First-principles data

## CdNbAu2 (P4/mmm)
SevenNet-0 (machine-learned potential) results
V/N: 18.7 Å³/atom

## yttrium tin nitride Y<sub>2</sub>SnN<sub>2</sub> (#139)
r²SCAN results
V/N: 17.3 Å³/atom

## tungsten tantalum nitride W<sub>4</sub>TaN<sub>5</sub> (#187)
GGA-PBEsol results
V/N: 10.2 Å³/atom

## CrGe4 (Im-3m)
MACE-MPA-0 (machine-learned potential) results
V/N: 16.7 Å³/atom

## C<sub>5</sub>Ge<sub>2</sub>Si<sub>3</sub> (#160)
DFT-LDA results
V/N: 11.0 Å³/atom

## scandium selenide Sc<sub>2</sub>Se<sub>3</sub> (#166)
r2SCAN+rVV10 results
V/N: 24.3 Å³/atom

## Ba4SeS2Te (Pmmm)
GGA-PBEsol results
V/N: 35.2 Å³/atom

## InVO4 (I41/a)
HSE results
V/N: 10.9 Å³/atom
measured: InVO4 (Cmcm): volume 13.53 Å³/atom (diffraction)

## intermetallic ZrIn<sub>2</sub>Ga (#139)
TPSS results
V/N: 20.5 Å³/atom

## intermetallic MoNi (#51)
DFT-LDA results
V/N: 12.4 Å³/atom

## hafnium ruthenium iridium silicide HfRuIrSi<sub>2</sub> (#119)
DFT-LDA results
V/N: 15.0 Å³/atom

## francium scandium oxide FrScO<sub>2</sub> (#194)
r2SCAN+D3(BJ)-ATM results
V/N: 16.8 Å³/atom

## MgTaCu2 (Fm-3m)
GGA-PBEsol results
V/N: 14.5 Å³/atom

## FrAg4Br5 (Immm)
PET-MAD-S 1.6 (machine-learned potential) results
V/N: 29.5 Å³/atom

## PbMgC<sub>2</sub>O<sub>6</sub> (#148)
BLYP results
V/N: 12.6 Å³/atom

## SnGe<sub>5</sub>N<sub>8</sub> (#216), +0.8% biaxial strain parallel to (001)
BEEF-vdW results
V/N: 11.0 Å³/atom

## intermetallic LaPtCuGa (#160)
r2SCAN+rVV10 results
V/N: 20.1 Å³/atom

## intermetallic La<sub>2</sub>AgAu (#166)
GGA-PBEsol results
V/N: 29.1 Å³/atom

## In<sub>2</sub>AlAs<sub>2</sub>Sb (#44)
r²SCAN results
V/N: 28.7 Å³/atom

## barium calcium gold silicide BaCaAu<sub>4</sub>Si<sub>4</sub> (#65)
TM results
V/N: 19.5 Å³/atom

## GaAlAsSb (#156)
r²SCAN results
V/N: 25.8 Å³/atom

## GaNbO4 (I-4)
PBEsol+U results
V/N: 25.0 Å³/atom
measured: GaNbO4 (C2): volume 12.59 Å³/atom (diffraction)

## Mg<sub>2</sub>SiO<sub>4</sub> (#36), under 20 GPa
MS1 results
V/N: 8.0 Å³/atom
measured: Mg2SiO4 (Pnma) at ambient pressure: volume 10.37 Å³/atom (295 K, diffraction)

## ScIrPtSn (I-4m2)
GGA-PBEsol results
V/N: 16.6 Å³/atom

## intermetallic PtAg<sub>3</sub> (#221), -1% uniaxial deformation along [001]
HSE results
V/N: 16.8 Å³/atom

## hafnium titanium carbide HfTi<sub>2</sub>C<sub>3</sub> (#164), under 5 GPa
PET-MAD-S 1.6 (machine-learned potential) results
V/N: 12.8 Å³/atom

## lanthanum silver gold silicide La<sub>2</sub>Ag<sub>3</sub>AuSi<sub>4</sub> (#21), under 3 GPa
PET-MAD-S 1.6 (machine-learned potential) results
V/N: 18.9 Å³/atom

## zirconium tantalum nitride ZrTaN (#129)
r2SCAN+rVV10+SOC results
V/N: 14.3 Å³/atom

## BaSrBi2S5 (Cm)
SevenNet-l3i5 (machine-learned potential) results
V/N: 30.0 Å³/atom

## indium gallium aluminum antimonide In<sub>2</sub>GaAl<sub>2</sub>Sb<sub>5</sub> (#44)
r2SCAN+SOC results
V/N: 31.5 Å³/atom

## NbAs (I41md)
GGA-PBEsol results
V/N: 17.1 Å³/atom
measured: volume 17.39 Å³/atom (diffraction)

## intermetallic MoPt<sub>2</sub>Ni (#123)
SevenNet-l3i5 (machine-learned potential) results
V/N: 14.4 Å³/atom